Computed values

[PET-OMat-S+D3(BJ) (machine-learned potential)] ordered W0.5Mo0.5SSe (P-6m2), -1.5% biaxial strain parallel to (0001): mean atomic volume = 18.2 Å³ per atom
[PBEsol] rock-salt lead monosulfide, under 4 GPa: a-axis lattice constant = 5.787 angstrom, theoretical density = 8.199 g cm⁻³, mean nearest-neighbor separation = 2.894 angstrom, shortest bond length from Pb to its first coordination sphere = 2.894 angstrom, first-shell Pb bond distance (max.) = 2.894 angstrom, volume change = -5.718 %; vs measured: PbS (Fm-3m) at ambient pressure: a = 5.94 Å (295 K, synchrotron X-ray powder diffraction), density 7.597 g/cm³
[PET-MAD-S 1.6 (machine-learned potential)] fcc Y (Fm-3m): G_VRH = 17.37 GPa, Hill-averaged Young's modulus = 44.73 GPa, elastic stiffness constant C11 = 49.88 GPa, elastic stiffness constant C12 = 27.75 GPa, elastic stiffness constant C44 = 23.50 GPa; vs measured: Y (hcp, P63/mmc): Young's modulus 64.8 GPa; Y (α, P63/mmc): shear modulus 25.5 GPa
[PBE] ZnCo2Ge (Fm-3m): mean atomic volume = 11.8 Å³ per atom
[PBEsol] scandium monogermanide (Cmcm), -1% biaxial strain parallel to (100): mean atomic volume = 18.4 Å³ per atom
[PW91] NiWO4 (P2/c), +1.5% biaxial strain in the (001) plane: conduction-band effective mass = 1.07 m0
[PBEsol] Zr5Al2C3 (R-3m), +1.6% biaxial strain in the (11-20) plane, other dimensions held: mean nearest-neighbor separation = 2.441 angstrom, shortest bond length from C to its first coordination sphere = 2.247 angstrom, first-shell C bond distance (max.) = 2.397 angstrom
[GFN1-xTB (tight binding)] ordered In0.5Ga0.25Al0.25N (Ama2): configurational energy (I-4 ordering taken as zero) = 24.37 meV per atom
[LDA] ordered Ga0.5Al0.5Ni (Fm-3m): calculated band-gap energy = 0.00 eV
[LDA] GeSi7C7Sn (P3m1), [0001] axis strained by +1%, remaining dimensions unchanged: calculated band-gap energy = 0.00 eV
[rev-vdW-DF2] Ba2ScNbO6 (P4/mmm), +3% uniaxial strain along [110] (remark: doubtful): conduction-band effective mass = 0.44 m0
[PBE] Si4GeC3 (Cm), uniaxial strain ∥ [010]: -1.5% (remark: doubtful): strain energy Es = 2.680 meV per atom
[PBEsol] KSr2AsBr2 (P-6m2): elastic stiffness constant C13 = 11.16 GPa, elastic stiffness constant C33 = 50.96 GPa, elastic stiffness constant C44 = 12.05 GPa, Poisson's ratio (Voigt–Reuss–Hill average) = 0.272, polycrystalline longitudinal sound velocity = 3.419 km s⁻¹, polycrystalline transverse sound velocity = 1.914 km s⁻¹
[PBE] 2H-AuAlO2 (P63/mmc): calculated band-gap energy = 0.63 eV
[PBE] LiCaF3 (Cmcm): theoretical density = 2.610 g cm⁻³, mean nearest-neighbor separation = 2.155 angstrom, a-axis lattice constant = 3.220 angstrom, b-axis length = 10.11 angstrom, c = 8.130 angstrom, average Ca-site bond length (6 nearest neighbors) = 2.261 angstrom
[r2SCAN] rock-salt thorium(IV) carbide (Fm-3m): mean atomic volume = 19.3 Å³ per atom
[LDA] AlB7N8 (Pmm2), at 1 GPa: directionally averaged hole effective mass (harmonic mean) = 1.221 m0
[HSE06] PbGeTi2O6 (P4/mmm): calculated lowest direct bandgap = 3.017 eV
[BLYP] YScAlN3 (Imm2) (remark: doubtful): conduction-band effective mass = 0.34 m0
[PBE] ordered Sc0.5Al0.5N (P3m1) (remark: without LO-TO splitting): highest optical phonon frequency at Γ = 656 1/cm
[r²SCAN+D3(BJ)] HgCd3S2Se2 (Pmm2): directionally averaged hole effective mass (harmonic mean) = 0.238 m0
[HSE06@PBE] ordered Sn0.5Ge0.5Si2N4 (Pm): calculated band-gap energy = 4.05 eV
[PBEsol] Cd3BeS2Se2 (Cmm2) (remark: doubtful): static k value = 10.1
[PBEsol] C5Si (P3m1), -1.5% biaxial strain parallel to (0001): calculated lowest direct bandgap = 2.866 eV